Within DFT-PBE, CdKSb (space group P63/mmc) is found to have a magnetization M of 0.00 μB/atom.
MnBe2I6 (space group C2/m) was studied in r2SCAN+U+rVV10, where its magnetization M equals 0.00 μB/atom.
V3Ta2B4P3 (space group P-6m2) was studied in DFT-r2SCAN, where its magnetization M equals 0.00 μB/atom.
Within r2SCAN+rVV10, Bi3PbMg2Rb3 (space group Cmme) is found to have a magnetization M of 0.00 μB/atom.
BeRbP (space group P4/nmm) was studied in r2SCAN+rVV10, where its magnetization M equals 0.00 μB/atom.
Cs3RbO2 (space group R-3m) was studied in r2SCAN+rVV10, where its magnetization M equals 0.00 μB/atom.
Within r2SCAN+U, lead ferrotantalate (space group R3m) is found to have a magnetization M of 0.00 μB/atom.
VFe2CuS4 (space group Fmm2) was studied in r2SCAN+rVV10, where its magnetization M equals 0.00 μB/atom.
Within DFT-r2SCAN, Ni2CoTi (space group P63/mmc) is found to have a magnetization M of 0.21 μB/atom.
double perovskite NbAlCa2O6 was studied in DFT-r2SCAN, where its magnetization M equals 0.00 μB/atom.
MnRb2Br4 (space group I4/mmm) was studied in r2SCAN+U+rVV10, where its magnetization M equals 0.00 μB/atom.
Within r2SCAN+U, NiK5Ge2O8 (space group P-1) (remark: the magnetic order is undecided) is found to have a magnetization M of 0.06 μB/atom.
Within DFT-r2SCAN, CrRu2Os2 (space group P63/mmc) is found to have a magnetization M of 0.00 μB/atom.
MnRbF4 (space group P21/c) was studied in DFT-r2SCAN (remark: the magnetic order is undecided), where its magnetization M equals 0.67 μB/atom.
Al2Be2CaP4 (space group P-3m1) was studied in DFT-r2SCAN, where its magnetization M equals 0.00 μB/atom.
BiSbO3 (space group I41md) was studied in DFT-PBE, where its magnetization M equals 0.00 μB/atom.
Fe3LiO6 (space group P-31m) was studied in r2SCAN+U (remark: the magnetic order is undecided), where its magnetization M equals 0.00 μB/atom.
CrK2Cl6 (space group I4/mmm) was studied in r2SCAN+U (remark: the magnetic order is undecided), where its magnetization M equals 0.00 μB/atom.
Within r2SCAN+U, ZrFeSbO6 (space group P312) is found to have a magnetization M of 0.00 μB/atom.
Within r2SCAN+rVV10, K3SiTe3 (space group C2/m) is found to have a magnetization M of 0.00 μB/atom.
Within DFT-r2SCAN, PbDyLi (space group F-43m) (remark: 4f moments left out) is found to have a magnetization M of 0.00 μB/atom.
Within DFT-r2SCAN, Ca2SrSiH2 (space group Pnma) is found to have a magnetization M of 0.00 μB/atom.
Within r2SCAN+rVV10, Pt3Cu2S4 (space group P21/c) is found to have a magnetization M of 0.00 μB/atom.
Within r2SCAN+U, PdNiF4 (space group Cmmm) is found to have a magnetization M of 0.00 μB/atom.
CuAlGeSe4 (space group I-4) was studied in DFT-HSE06, where its magnetization M equals 0.00 μB/atom.
Within r2SCAN+U, TbCrO3 (space group Pnma) (remark: 4f moments left out) is found to have a magnetization M of 0.00 μB/atom.
Within DFT-PBE, Ru3Ta2Ti (space group P-3m1) is found to have a magnetization M of 0.00 μB/atom.
cesium trichlorochromate(II) (space group I4/mcm) was studied in DFT-r2SCAN, where its magnetization M equals 0.80 μB/atom.
Within DFT-r2SCAN, OsAlSr2O6 (space group Cmmm) is found to have a magnetization M of 0.00 μB/atom.
W3Ti2Si3 (space group P63/mcm) was studied in DFT-r2SCAN, where its magnetization M equals 0.00 μB/atom.
Mn2LiBO4 (space group Pc) was studied in DFT-r2SCAN, where its magnetization M equals 0.00 μB/atom.
cubic strontium iron molybdate was studied in DFT-PBE, where its magnetization M equals 0.40 μB/atom. Experiment gives Sr2FeMoO6 (B-site ordered double perovskite, I4/m) a saturation moment per atom of 0.35 μB (powder, 5 K, SQUID magnetometry).